Computed values

| compound | symmetry | system | functional | result | expt. |
|---|---|---|---|---|---|
| zinc-blende Si0.5Ge0.5 | F-43m, cubic | (001)-plane biaxial strain: -1.6% | LDA | lowest optical phonon at the zone centre (negative if imaginary) 424.6 cm⁻¹ | - |
| Ga2AlN3 | I-4m2 | - | HSE06@PBE | theoretical band gap 3.7 eV | Ga2AlN3 (alloy, P63mc): band gap = 4.09 eV (film, photoluminescence peak) |
| zinc-blende InP | - | (110)-plane biaxial strain: +2% | GFN1-xTB (tight binding) | volume 27 Å³/atom | unstrained InP (F-43m): volume = 25.03 Å³/atom (diffraction) |
| cubic intermetallic MgNiBi | F-43m, cubic | in the MgNiSb lattice | PBEsol | theoretical band gap 0.0 eV | - |
| fcc Al | - | 20 GPa | PBE+D4 | volume 13 Å³/atom | Al (Fm-3m) at ambient pressure: volume = 16.60 Å³/atom (diffraction) |
| FeSi-type CoSi | - | 1.5 GPa | PET-OMAD-S (machine-learned potential) | longitudinal speed of sound in a polycrystal 7.578 km/s; transverse speed of sound in a polycrystal 4.214 km/s; elastic Debye temperature 638.8 K | CoSi (B20, P213) at ambient pressure: Debye temperature = 625 K (from elastic constants) |
| CaAu5 | F-43m | - | PBEsol | density of states within about 0.2 eV of the Fermi level 0.316 states/eV per atom | - |
| trigonal gallium aluminum phosphide Ga2AlP3 | P3m1, trigonal | - | PBEsol | elastic constant C33 171.6 GPa; elastic constant C44 44.56 GPa; Poisson's ratio (Hill average) 0.253; Vickers hardness (empirical estimate) 7.631 GPa; longitudinal speed of sound in a polycrystal 6.564 km/s; transverse speed of sound in a polycrystal 3.773 km/s | - |
| tetragonal GeSi4Sn | I-4m2, tetragonal | (001)-plane biaxial strain: +3% | PBEsol | lowest optical phonon at the zone centre (negative if imaginary) 78.64 cm⁻¹ | - |
| NaLi3I4 | Pm-3m | - | PET-OMAD-S (machine-learned potential) | transverse speed of sound in a polycrystal 1.758 km/s; elastic Debye temperature 191.8 K | - |
| trigonal CaGaHSi | P3m1, trigonal | - | PBEsol on HSE06 bands + SOC | hole mobility at 300 K (in the basal plane) 468.2 cm²/(V s); hole mobility at 300 K (along c) 329.4 cm²/(V s); hole mobility at 300 K (in the strained plane, on average) 468.2 cm²/(V s); hole mobility at 300 K (normal to the strained plane) 329.4 cm²/(V s) | - |
| hexagonal tantalum vanadium nitride TaVN2 | P-6m2, hexagonal | - | r2SCAN | volume 10 Å³/atom | - |